First-principles data

rubidium magnesium zinc fluoride (Rb2MgZnF6) (P4/mmm), +1.5% isotropic strain within the (001) plane by GGA-PBEsol => lattice parameter along the a axis 4.143 angstrom, lattice constant c 8.073 angstrom, theoretical density 4.489 g/cc, average nearest-neighbor distance 2.210 angstrom, distance from rubidium to the closest atom in its first coordination shell 2.886 angstrom, longest Rb–X distance (X = first-shell neighbor) 2.930 angstrom
In4PAs2Sb (R3m), +1% isotropic strain within the (0001) plane by GGA-PBEsol => lattice parameter along the a axis 4.387 angstrom, lattice constant c 42.41 angstrom, theoretical density 5.369 g/cc, average nearest-neighbor distance 2.634 angstrom, distance from indium to the closest atom in its first coordination shell 2.558 angstrom, longest In–X distance (X = first-shell neighbor) 2.817 angstrom
indium gallium aluminum phosphide (In2Ga3AlP6) (Cm), +1.6% isotropic strain within the (100) plane by GGA-PBEsol => lattice parameter along the a axis 20.29 angstrom, cell parameter along the b axis 4.001 angstrom, lattice constant c 6.597 angstrom, theoretical density 4.043 g/cc, average nearest-neighbor distance 2.398 angstrom, distance from phosphorus to the closest atom in its first coordination shell 2.329 angstrom
Mo4S4SeTe3 (P3m1), +1% isotropic strain within the (0001) plane by rev-vdW-DF2 => lattice parameter along the a axis 3.353 angstrom, lattice constant c 26.03 angstrom, theoretical density 6.379 g/cc, average nearest-neighbor distance 2.518 angstrom, distance from sulfur to the closest atom in its first coordination shell 2.432 angstrom, longest S–X distance (X = first-shell neighbor) 2.445 angstrom
europium palladium germanide (EuPdGe2) (Immm) by PBE+U => lattice parameter along the a axis 4.549 angstrom, cell parameter along the b axis 9.094 angstrom, lattice constant c 16.49 angstrom
ZrTiSiGe (Pm), -1.6% uniaxial strain along [010] by GGA-PBEsol => lattice parameter along the a axis 5.214 angstrom, cell parameter along the b axis 3.665 angstrom, lattice constant c 13.71 angstrom, theoretical density 6.081 g/cc, average nearest-neighbor distance 2.551 angstrom, distance from titanium to the closest atom in its first coordination shell 2.567 angstrom
lithium lanthanum cadmium antimonide (LiLaCdSb2) (Pmmm), at 5 GPa by GGA-PBEsol => lattice parameter along the a axis 4.105 angstrom, cell parameter along the b axis 4.241 angstrom, lattice constant c 6.689 angstrom, theoretical density 7.155 g/cc, average nearest-neighbor distance 2.897 angstrom, average of the 5 shortest interatomic distances from the Sb site 2.833 angstrom
SnGe (F-43m), -1% uniaxial strain along [111] by GGA-PBE => lattice parameter along the a axis 6.202 angstrom, theoretical density 5.327 g/cc, average nearest-neighbor distance 2.679 angstrom, distance from tin to the closest atom in its first coordination shell 2.679 angstrom, longest Sn–X distance (X = first-shell neighbor) 2.688 angstrom, average lateral strain 0.211 %
Ru3Ir intermetallic (Imm2), -0.8% isotropic strain within the (100) plane by GGA-PBEsol => lattice parameter along the a axis 2.713 angstrom, cell parameter along the b axis 8.471 angstrom, lattice constant c 4.641 angstrom, theoretical density 15.43 g/cc, average nearest-neighbor distance 2.624 angstrom, distance from ruthenium to the closest atom in its first coordination shell 2.623 angstrom
WMoS2Se2 (Cm), +0.5% isotropic strain within the (100) plane by PBE+D3(BJ) => lattice parameter along the a axis 25.44 angstrom, cell parameter along the b axis 3.229 angstrom, lattice constant c 5.589 angstrom, theoretical density 7.431 g/cc, average nearest-neighbor distance 2.449 angstrom, distance from molybdenum to the closest atom in its first coordination shell 2.407 angstrom
nickel aluminum arsenide (Ni2AlAs) (Pmc2_1), -1% isotropic strain within the (010) plane by GGA-PBE => lattice parameter along the a axis 3.559 angstrom, cell parameter along the b axis 5.757 angstrom, lattice constant c 5.265 angstrom, theoretical density 6.752 g/cc, average nearest-neighbor distance 2.359 angstrom, distance from aluminum to the closest atom in its first coordination shell 2.398 angstrom
Pb2ZrHfO6 (P4/mmm) by GGA-PBE => lattice parameter along the a axis 5.898 angstrom, lattice constant c 4.170 angstrom, theoretical density 8.930 g/cc, average nearest-neighbor distance 2.254 angstrom, distance from hafnium to the closest atom in its first coordination shell 2.077 angstrom, longest Hf–X distance (X = first-shell neighbor) 2.085 angstrom
HfZrTi2O8 (P422), -4.5% uniaxial strain along [110] by r²SCAN => lattice parameter along the a axis 5.031 angstrom, lattice constant c 4.903 angstrom, theoretical density 6.622 g/cc, average nearest-neighbor distance 1.914 angstrom, distance from oxygen to the closest atom in its first coordination shell 1.867 angstrom, longest O–X distance (X = first-shell neighbor) 1.875 angstrom
Li3AlH6 (lithium hexahydroaluminate) (R-3) by GGA-PBEsol => lattice parameter along the a axis 7.943 angstrom, lattice constant c 9.357 angstrom, theoretical density 1.049 g/cc, average nearest-neighbor distance 1.784 angstrom, distance from hydrogen to the closest atom in its first coordination shell 1.743 angstrom, longest H–X distance (X = first-shell neighbor) 2.039 angstrom; vs expt.: a = 8.071, c = 9.513 Å (diffraction), density = 1.02 g/cm³
titania(B) (C2/m), +3% isotropic strain within the (001) plane by GGA-PBEsol => lattice parameter along the a axis 12.54 angstrom, cell parameter along the b axis 3.846 angstrom, lattice constant c 6.421 angstrom, theoretical density 3.592 g/cc, average nearest-neighbor distance 1.873 angstrom, distance from titanium to the closest atom in its first coordination shell 1.767 angstrom; vs expt.: TiO2 (C2/m): a = 12.197, b = 3.754, c = 6.535 Å (on the paper's own axes); unstrained TiO2 (TiO2(B), monoclinic, C2/m): density = 3.73 g/cm³
potassium manganese fluoride (KMn2F6) (Imma) by PBE+U => lattice parameter along the a axis 7.472 angstrom, cell parameter along the b axis 7.858 angstrom, lattice constant c 10.32 angstrom
MnFeNi6 intermetallic (P4/mmm) by GGA-PBEsol => lattice parameter along the a axis 3.496 angstrom, lattice constant c 14.03 angstrom, theoretical density 8.965 g/cc, average nearest-neighbor distance 2.461 angstrom, distance from iron to the closest atom in its first coordination shell 2.449 angstrom, longest Fe–X distance (X = first-shell neighbor) 2.474 angstrom
fluorite-type CoSi2 (Fm-3m), at 3 GPa by GGA-PBEsol => lattice parameter along the a axis 5.285 angstrom, theoretical density 5.180 g/cc, average nearest-neighbor distance 2.288 angstrom, distance from silicon to the closest atom in its first coordination shell 2.288 angstrom, longest Si–X distance (X = first-shell neighbor) 2.288 angstrom, ΔV/V -1.483 %; vs expt.: CoSi2 (cubic, Fm-3m) at ambient pressure: density = 5 g/cm³; CoSi2 (fluorite, Fm-3m) at ambient pressure: a = 5.36 Å (298 K)
Re4S5SeTe2 (P3m1), at 2 GPa by PBE+D3(BJ) => lattice parameter along the a axis 3.168 angstrom, lattice constant c 24.82 angstrom, theoretical density 9.535 g/cc, average nearest-neighbor distance 2.450 angstrom
nickel gallium fluoride (NiGaF5) (Cmcm) by PBE+U => lattice parameter along the a axis 3.690 angstrom, cell parameter along the b axis 10.02 angstrom, lattice constant c 9.622 angstrom
Hf3ZrO8 (Amm2), +0.8% biaxial strain in the (100) plane by r²SCAN => lattice parameter along the a axis 3.551 angstrom, cell parameter along the b axis 7.196 angstrom, lattice constant c 10.46 angstrom, theoretical density 9.381 g/cc, average nearest-neighbor distance 2.053 angstrom, distance from hafnium to the closest atom in its first coordination shell 2.043 angstrom
cadmium mercury zinc selenide (Cd5HgZn2Se8) (P3m1), ε_[0001] = -1%, uniaxial by GGA-PBE => lattice parameter along the a axis 4.316 angstrom, lattice constant c 28.05 angstrom, theoretical density 5.598 g/cc, average nearest-neighbor distance 2.614 angstrom, distance from cadmium to the closest atom in its first coordination shell 2.659 angstrom, longest Cd–X distance (X = first-shell neighbor) 2.679 angstrom
SnSiGe2 (Pm), +0.75% isotropic strain within the (100) plane by r²SCAN => lattice parameter along the a axis 7.120 angstrom, cell parameter along the b axis 4.153 angstrom, lattice constant c 10.19 angstrom, theoretical density 4.830 g/cc, average nearest-neighbor distance 2.466 angstrom, distance from tin to the closest atom in its first coordination shell 2.576 angstrom
AlB3N2P2 (R3m) by GGA-PBEsol => lattice parameter along the a axis 3.044 angstrom, lattice constant c 29.73 angstrom, theoretical density 3.120 g/cc, average nearest-neighbor distance 1.794 angstrom, distance from aluminum to the closest atom in its first coordination shell 1.865 angstrom, longest Al–X distance (X = first-shell neighbor) 1.904 angstrom